Al₂InNAs₂ (P3m1), (112̄0) face, d_slab = 5.8 Å / DFT (LDA) / calculated minimum direct band gap: 0.796 eV
ordered MoS₁.₅Te₀.₅ (C2/m) / HSE12s / calculated minimum direct band gap: 1.711 eV / directional harmonic mean hole mass ⟨1/mh*⟩⁻¹: 0.973 m_0
rutile TiO2 (P42/mnm), (110) surface, 13.0 Å film / SCAN / calculated minimum direct band gap: 2.405 eV; vs measured: bulk TiO2 (rutile, P42/mnm): smallest direct gap 3.2 eV
BeCd3Te4 (I-42m), (100) surface, 6.3 Å film / DFT-HSE06 / calculated minimum direct band gap: 1.190 eV
Ra2TeH2, (101) film, about 8 Å thick (on the ordered crystal's own axes), with F for the outermost H / DFT-r2SCAN / calculated minimum direct band gap: 2.081 eV
K2Li3Br5 (C2/m) / DFT-r2SCAN / calculated minimum direct band gap: 5.259 eV
CaHSBr (P6₃mc), (112̄0) face, d_slab = 10.8 Å / DFT (LDA) / calculated minimum direct band gap: 3.760 eV
CaP₄ (P2₁/c), (010) face, d_slab = 12.9 Å / DFT-HSE06 / calculated minimum direct band gap: 1.540 eV
BiCuO₃ (P2₁/c) / DFT-HSE06 / calculated minimum direct band gap: 2.171 eV
BiAuCaSe₃ (P2₁/m), (010) face, d_slab = 6.0 Å / DFT-HSE06 / calculated minimum direct band gap: 2.709 eV
Rb₅H₃Cl₂ (C2/m), (100) face, d_slab = 12.5 Å / r2SCAN+D3(BJ)-ATM+SOC / calculated minimum direct band gap: 2.993 eV
Cd₂P₃I (C2/c), (010) face, d_slab = 4.6 Å / DFT-PBEsol / calculated minimum direct band gap: 0.317 eV; vs measured: bulk Cd2P3I (Cc): band gap 1.83 eV
Pt₂SSe₂Te (P2₁), isolated sheet, number of layers: 4 / mTASK / calculated minimum direct band gap: 0.608 eV
Na₂K₃RbAs₂ (P3m1), (112̄0) face, d_slab = 8.0 Å / DFT-HSE06 / calculated minimum direct band gap: 0.317 eV
HgZnS2, (110) film, about 8 Å thick (on the ordered crystal's own axes) / DFT-PBEsol / calculated minimum direct band gap: 1.440 eV
NaClF₂ (R3̄m) / DFT-HSE06 / calculated minimum direct band gap: 4.400 eV
Sn₂Pb₂S₃Se (P4mm), (110) face, d_slab = 14.7 Å / SCAN / calculated minimum direct band gap: 0.693 eV
Zn₄HgSe₂Te₃ (R3m), (112̄0) face, d_slab = 4.2 Å / HISS / calculated minimum direct band gap: 3.182 eV
PdLi₂I₆ (P3̄1m), isolated sheet, 1 monolayer / SCAN / calculated minimum direct band gap: 1.191 eV
Ag₂SrTe₂ (P3̄m1), (112̄0) face, d_slab = 13.9 Å / DFT-HSE06 / calculated minimum direct band gap: 1.901 eV
ordered Sn₀.₅Ge₀.₂₅Si₀.₂₅ (Ama2), (010) face, H-passivated thin film, t = 12.1 Å / HISS / calculated minimum direct band gap: 0.900 eV
ordered Hf₀.₅Ti₀.₅S₂ (C2/m), isolated sheet, number of layers: 4 / HISS / calculated minimum direct band gap: 1.561 eV
ordered Zr₀.₇₅Ti₀.₂₅O₂ (Cmmm), (010) face, d_slab = 10.2 Å / SG4 / calculated minimum direct band gap: 1.909 eV
β-InSe (P6₃/mmc), isolated sheet, number of layers: 2 / HSE06@PBE / calculated minimum direct band gap: 1.763 eV; vs measured: InSe (P63/mmc): band gap 1.34 eV (as the energy of the lowest free exciton, at 17 K, by optical absorption, on a single crystal)